Simulation summary

Calculations on Ca3SiO (No. 74) (uniaxial strain ∥ [010]: -0.5%) with PET-OMat-S (machine-learned potential) yield a V/N of 21.0 Å3/atom. Measurements on unstrained Ca3SiO (Pnma) find a volume of 20.98 Å³/atom (diffraction).
With PBEsol+DMFT, we obtain for Ba2Re2Rh2As3P (C2) (at 4.5 GPa) a largest persistent d-electron local moment in the paramagnet of 0.037 μB, a maximum equal-time d-shell moment of 1.144 μB and a QP mass enhancement of 1.021.